When monoclinic Al1 Na3 O4 Rb2 [C2] is calculated with r2SCAN meta-GGA, the E_form is -1.94 eV/atom.
We ran r2SCAN meta-GGA on Gd2PtAl6Ge4 [R-3m] and found that its E_form is -0.64 eV/atom.
When cubic Hf1 Os1 [Pm3̄m] is calculated with r2SCAN meta-GGA, the E_form is -0.77 eV/atom. In the lab, it shows a formation enthalpy of -93.4 kJ/mol.
We ran r2SCAN meta-GGA on BaYPt2 [Pmmn] and found that its E_form is -1.06 eV/atom.
We ran r2SCAN+rVV10 on tetragonal Ir1 La2 Sn1 [I4/mmm] and found that its E_form is -0.56 eV/atom.
We ran r2SCAN meta-GGA on triclinic O11 Sb2 Sr6 [P1] and found that its E_form is -2.62 eV/atom.
When orthorhombic B6 Ga3 Mg4 [Pmmm] is calculated with r2SCAN meta-GGA, the E_form is -0.11 eV/atom.
We ran r2SCAN+rVV10 on orthorhombic Ag2 La1 [Imma] and found that its E_form is -0.28 eV/atom.
We ran r2SCAN meta-GGA on Sr2PdO3 [Immm] and found that its E_form is -2.28 eV/atom.
We ran r2SCAN meta-GGA on orthorhombic Ge1 La1 Pd1 [Imm2] and found that its E_form is -1.00 eV/atom.
When monoclinic O8 P2 Zn3 [P2₁/c] is calculated with r2SCAN meta-GGA, the E_form is -2.12 eV/atom. Experiment gives O8 P2 Zn3 (phase not stated) a formation enthalpy of -2899.5 kJ/mol, or -2.3116 eV/atom (298 K).
We ran HSE06+D3 on ThBeAsN [R-3m] and found that its E_form is -1.25 eV/atom.
When tetragonal Ba3 Cl2 In2 O5 [I4/mmm] is calculated with r2SCAN meta-GGA, the E_form is -2.52 eV/atom.
When rock-salt AgF is calculated with r2SCAN meta-GGA, the E_form is -1.14 eV/atom. Experimentally, it has a formation enthalpy of -48.5 kcal/mol (NaCl type, 298 K).
When tetragonal Ac1 Co2 Ge2 [I4/mmm] is calculated with r2SCAN meta-GGA, the E_form is -0.47 eV/atom.
We ran DFT (PBE) on orthorhombic In1 La9 N6 [Cmmm] and found that its E_form is -1.07 eV/atom.
When tetragonal Co2 Ga1 Ge1 Th1 [P4/nmm] is calculated with r2SCAN meta-GGA, the E_form is -0.46 eV/atom.
When Na4BaO3 [P3m1] is calculated with DFT (PBEsol), the E_form is -1.53 eV/atom.
We ran r2SCAN+rVV10 on rhombohedral Rb1 Te3 Y1 Zn1 [R3m] and found that its E_form is -1.25 eV/atom.
When RbI2 [P4/mmm] is calculated with r2SCAN+rVV10, the E_form is -1.12 eV/atom.
We ran r2SCAN meta-GGA on cubic Cs1 F3 Mg1 [Pm3̄m] and found that its E_form is -3.46 eV/atom.
When cubic O3 Pb1 Ti1 [Fd3̄m] is calculated with r2SCAN meta-GGA, the E_form is -2.33 eV/atom. When O3 Pb1 Ti1 (P4mm) is measured, the formation enthalpy is -1191 kJ/mol (single crystal, 298 K, Knudsen effusion mass spectrometry with DSC heat capacities).
We ran r2SCAN+rVV10 on trigonal Cl2 Zn1 [P3̄m1] and found that its E_form is -1.41 eV/atom. In the lab, Cl2 Zn1 (tetragonal) shows a formation enthalpy of -1.434 eV/atom (298 K).
We ran r2SCAN meta-GGA on beta-Li₃PO₄ and found that its E_form is -2.59 eV/atom. In the lab, Li3PO4 (Pmn21) shows a formation enthalpy of -2096 kJ/mol (powder, 298.15 K, evaluated thermochemical data).
We ran r2SCAN+rVV10 on triclinic Bi1 Cu1 O8 W2 [P1̄] and found that its E_form is -1.92 eV/atom.
We ran r2SCAN meta-GGA on L21 Au₂CuAl and found that its E_form is -0.26 eV/atom.
We ran r2SCAN+rVV10 on WC-type TaAs and found that its E_form is -0.66 eV/atom.
We ran r2SCAN+rVV10 on orthorhombic Hf1 Pb1 Pt1 [Cmcm] and found that its E_form is -0.54 eV/atom.
We ran r2SCAN meta-GGA on CaCu2Si [P63/mmc] and found that its E_form is -0.34 eV/atom.
We ran r2SCAN+rVV10 on beta-NiH and found that its E_form is -0.03 eV/atom. In the lab, NiH (Fm-3m) shows a formation enthalpy of -4.4 kJ/mol.
When Ba2OTe [R-3m] is calculated with r2SCAN+rVV10, the E_form is -2.26 eV/atom.
We ran r2SCAN+rVV10 on tetragonal La1 Sb1 Zr1 [I4/mmm] and found that its E_form is -0.96 eV/atom.